DFT results

Task: estimate the DFT-HSE06 result for Na2NiHfO4 (P2/m).
Answer: frequency of the strongest Raman line in HSE06 631 cm⁻¹, scattering efficiency of the strongest Raman line above 50 cm⁻¹ in HSE06 31.7 10⁻⁹ per cm and steradian, scattering efficiency of all the Raman lines above 50 cm⁻¹, longitudinal ones aside, in HSE06 78.1 10⁻⁹ per cm and steradian, share of the strongest Raman line in the spectrum's area, in HSE06 41 % and highest vibration at Γ, without the longitudinal shift, in HSE06 631 cm⁻¹

Task: estimate the DFT-HSE06 result for Zn2InPN4 (Pmn2_1) (remark: with a line 76% as strong at 482 cm⁻¹).
Answer: frequency of the strongest Raman line in HSE06 667 cm⁻¹

Q: What does HSE06+D3 give for KO2 (potassium superoxide) (C2/c) (remark: with a line 96% as strong at 152 cm⁻¹)?
A: The frequency of the strongest Raman line in HSE06 is 111 cm⁻¹.

Q: What does DFT-HSE06 give for CaLa(O2)2F (Cm) (remark: with a line 68% as strong at 931 cm⁻¹)?
A: The frequency of the strongest Raman line in HSE06 is 998 cm⁻¹.

Task: estimate the HSE06+D3 result for ZrCl2 (zirconium dichloride) (P6_3/mmc).
Answer: frequency of the strongest Raman line in HSE06 273 cm⁻¹, scattering efficiency of the strongest Raman line above 50 cm⁻¹ in HSE06 3775.6 10⁻⁹ per cm and steradian, scattering efficiency of all the Raman lines above 50 cm⁻¹, longitudinal ones aside, in HSE06 5383.4 10⁻⁹ per cm and steradian, share of the strongest Raman line in the spectrum's area, in HSE06 70 % and highest vibration at Γ, without the longitudinal shift, in HSE06 375 cm⁻¹

Q: What does HSE06+D3 give for YSiTe3 (R-3)?
A: The frequency of the strongest Raman line in HSE06 is 121 cm⁻¹, the scattering efficiency of the strongest Raman line above 50 cm⁻¹ in HSE06 is 5632.8 10⁻⁹ per cm and steradian, the scattering efficiency of all the Raman lines above 50 cm⁻¹, longitudinal ones aside, in HSE06 is 13425.9 10⁻⁹ per cm and steradian, the share of the strongest Raman line in the spectrum's area, in HSE06 is 42 % and the highest vibration at Γ, without the longitudinal shift, in HSE06 is 525 cm⁻¹.

Task: estimate the HSE06+D3 result for InSbSeS2 (R3m) (remark: with a line 68% as strong at 112 cm⁻¹).
Answer: frequency of the strongest Raman line in HSE06 297 cm⁻¹

Q: What does DFT-HSE06 give for CaAlBS4 (Ama2)?
A: The frequency of the strongest Raman line in HSE06 is 409 cm⁻¹, the scattering efficiency of the strongest Raman line above 50 cm⁻¹ in HSE06 is 212.8 10⁻⁹ per cm and steradian, the scattering efficiency of all the Raman lines above 50 cm⁻¹, longitudinal ones aside, in HSE06 is 880.9 10⁻⁹ per cm and steradian, the share of the strongest Raman line in the spectrum's area, in HSE06 is 24 % and the highest vibration at Γ, without the longitudinal shift, in HSE06 is 693 cm⁻¹.

Task: estimate the DFT-HSE06 result for SrCuO2 (Cmcm) (remark: with a line 79% as strong at 533 cm⁻¹).
Answer: frequency of the strongest Raman line in HSE06 560 cm⁻¹

Task: estimate the DFT-HSE06 result for T′-lanthanum cuprate.
Answer: frequency of the strongest Raman line in HSE06 462 cm⁻¹, scattering efficiency of the strongest Raman line above 50 cm⁻¹ in HSE06 102.1 10⁻⁹ per cm and steradian, scattering efficiency of all the Raman lines above 50 cm⁻¹, longitudinal ones aside, in HSE06 204.8 10⁻⁹ per cm and steradian, share of the strongest Raman line in the spectrum's area, in HSE06 50 % and highest vibration at Γ, without the longitudinal shift, in HSE06 505 cm⁻¹
When La2CuO4 (Cmce) is measured, the highest zone-centre phonon is 684 cm⁻¹ (10 K, infrared reflectance with Kramers-Kronig analysis).

Q: What does DFT-HSE06 give for BaZn2P2 (I4/mmm) (remark: with a line 81% as strong at 238 cm⁻¹)?
A: The frequency of the strongest Raman line in HSE06 is 133 cm⁻¹.

Task: estimate the DFT-HSE06 result for delafossite copper scandium oxide (R-3m).
Answer: frequency of the strongest Raman line in HSE06 390 cm⁻¹, scattering efficiency of the strongest Raman line above 50 cm⁻¹ in HSE06 101.2 10⁻⁹ per cm and steradian, scattering efficiency of all the Raman lines above 50 cm⁻¹, longitudinal ones aside, in HSE06 118.2 10⁻⁹ per cm and steradian, share of the strongest Raman line in the spectrum's area, in HSE06 86 % and highest vibration at Γ, without the longitudinal shift, in HSE06 701 cm⁻¹

Q: What does HSE06+D3 give for InSiTe3 (R-3)?
A: The frequency of the strongest Raman line in HSE06 is 123 cm⁻¹, the scattering efficiency of the strongest Raman line above 50 cm⁻¹ in HSE06 is 36612.0 10⁻⁹ per cm and steradian, the scattering efficiency of all the Raman lines above 50 cm⁻¹, longitudinal ones aside, in HSE06 is 46038.8 10⁻⁹ per cm and steradian, the share of the strongest Raman line in the spectrum's area, in HSE06 is 80 % and the highest vibration at Γ, without the longitudinal shift, in HSE06 is 506 cm⁻¹.

Q: What does DFT-HSE06 give for Mn2HF3 (P2/m)?
A: The frequency of the strongest Raman line in HSE06 is 1092 cm⁻¹, the scattering efficiency of the strongest Raman line above 50 cm⁻¹ in HSE06 is 58.2 10⁻⁹ per cm and steradian, the scattering efficiency of all the Raman lines above 50 cm⁻¹, longitudinal ones aside, in HSE06 is 131.3 10⁻⁹ per cm and steradian, the share of the strongest Raman line in the spectrum's area, in HSE06 is 44 % and the highest vibration at Γ, without the longitudinal shift, in HSE06 is 1325 cm⁻¹.

Q: What does DFT-HSE06 give for KCaH3 (Pnma)?
A: The frequency of the strongest Raman line in HSE06 is 346 cm⁻¹, the scattering efficiency of the strongest Raman line above 50 cm⁻¹ in HSE06 is 2.1 10⁻⁹ per cm and steradian, the scattering efficiency of all the Raman lines above 50 cm⁻¹, longitudinal ones aside, in HSE06 is 5.8 10⁻⁹ per cm and steradian, the share of the strongest Raman line in the spectrum's area, in HSE06 is 36 % and the highest vibration at Γ, without the longitudinal shift, in HSE06 is 1306 cm⁻¹.

Task: estimate the DFT-HSE06 result for Mg2Ti2XeF14 (P-1) (remark: relaxed again into space group C2/m, with a volume 9% larger than its try's).
Answer: frequency of the strongest Raman line in HSE06 528 cm⁻¹, scattering efficiency of the strongest Raman line above 50 cm⁻¹ in HSE06 44.0 10⁻⁹ per cm and steradian, scattering efficiency of all the Raman lines above 50 cm⁻¹, longitudinal ones aside, in HSE06 133.2 10⁻⁹ per cm and steradian, share of the strongest Raman line in the spectrum's area, in HSE06 33 % and highest vibration at Γ, without the longitudinal shift, in HSE06 721 cm⁻¹

Q: What does DFT-HSE06 give for Ba2ZnS2F2 (P-4m2) (remark: with a line 90% as strong at 203 cm⁻¹)?
A: The frequency of the strongest Raman line in HSE06 is 149 cm⁻¹.